Computed values

## B4PAs2Sb (#160), +1% biaxial strain parallel to (11-20)
PBEsol results
strain energy Es: 2.951 meV per atom
⟨σ∥⟩ (tension positive): 3.304 GPa

## InGaPoSe2 (Cc)
HSE06 results
calculated Eg (direct): 1.854 eV

## zinc telluride, +1.5% biaxial strain parallel to (111)
PBEsol results
V/N: 28.5 A^3/atom
experiment: unstrained ZnTe (F-43m): volume = 28.22 Å³/atom (diffraction)

## AsSO3F (P21/m)
HSE06 results
conduction-band effective mass: 0.82 mₑ

## Ag2MgGeSe4 (#121)
r2SCAN results
formation enthalpy: -0.53 eV per atom

## Pb2SrCs2Se4 (#12), -1.5% biaxial strain parallel to (001)
r2SCAN results
unit-cell parameter a: 18.80 Å
cell parameter along the b axis: 4.292 Å
c-axis lattice parameter: 9.153 Å
density: 5.492 g cm⁻³
mean NN distance: 2.986 Å
min. Cs–1NN distance: 3.581 Å

## manganese disulfide (#166)
rVV10 results
V/N: 18.7 A^3/atom
experiment: MnS2 (Pa-3): volume = 18.76 Å³/atom (diffraction)

## double perovskite ScBa2SbO6
LDA results
calculated bandgap: 3.78 eV
experiment: band gap = 4.2 eV (powder, diffuse reflectance)

## Ag2Mg2Ba (#139)
PET-MAD-S 1.6 (machine-learned potential) results
remark: without LO-TO splitting
highest optical phonon frequency at Γ: 225 1/cm

## Sb6S3Se2Te4 (#8)
HSE06+D3(BJ) results
calculated Eg (direct): 0.526 eV

## Ga2PdCaGe (#107)
MACE-MPA-0 (machine-learned potential) results
C44: 25.08 GPa
ν (Hill average): 0.342
aggregate compressional wave velocity VP: 3.760 km s⁻¹
shear sound speed (polycrystalline): 1.841 km s⁻¹
Debye temperature from elastic constants: 227.6 K

## MoTiTa2P4 (#25)
PBEsol results
D(E) averaged from about 0.2 eV below to about 0.2 eV above EF: 0.222 states/eV per atom
G_Hill: 125.7 GPa
Hill Young's modulus EH: 312.0 GPa
ν (Hill average): 0.241
aggregate compressional wave velocity VP: 6.492 km s⁻¹
shear sound speed (polycrystalline): 3.794 km s⁻¹

## Al3CuAs2Te2 (#115)
r2SCAN results
lowest optical phonon frequency at Γ (imaginary shown as negative): 54.18 1/cm

## Co2Zr2Ca (#139)
r2SCAN results
D(E) averaged from about 0.2 eV below to about 0.2 eV above EF: 0.790 states/eV per atom

## ThAgLiRb2O4 (#8)
PBEsol results
V/N: 17.3 A^3/atom

## Ni7Mn (#225)
LDA results
V/N: 10.2 A^3/atom

## Ta2Li2SeS3 (#156)
r2SCAN results
remark: without LO-TO splitting
highest optical phonon frequency at Γ: 452 1/cm

## Rb3KBr3ClF4 (#38)
LDA results
directionally averaged hole effective mass (harmonic mean): 2.197 mₑ

## Hf2LiN3 (#164)
mBEEF results
formation enthalpy: -1.71 eV per atom

## MgLi3Sc8 (#8)
SevenNet-l3i5 (machine-learned potential) results
remark: doubtful: the cell and its end members may not have kept one structure
Sc2Mg–Sc2Li mixing energy (Cmcm endmembers as reference): -1.476 meV per atom

## La2Se2S (R-3m)
HSE06+D3(BJ) results
maximum phonon frequency at Γ (simulation cell): 235.7 1/cm

## Co2B (C2/m)
HSE06 results
calculated bandgap: 0.00 eV
experiment: Co2B (I4/mcm): band gap = 0 eV (a metal, no gap)

## GaAl3P2Sb2 (#6)
PBEsol results
remark: doubtful
average high-frequency dielectric constant: 11.20
mean long-wavelength refractive index: 3.347

## In4PAsSb2 (#25)
PET-OMat-S (machine-learned potential) results
lowest optical phonon frequency at Γ (imaginary shown as negative): 33.90 1/cm
direction-averaged lattice contribution to the thermal conductivity at 300 K: 7.957 W m⁻¹ K⁻¹
orientation-averaged phonon thermal conductivity at 300 K for isotopically pure material: 7.981 W m⁻¹ K⁻¹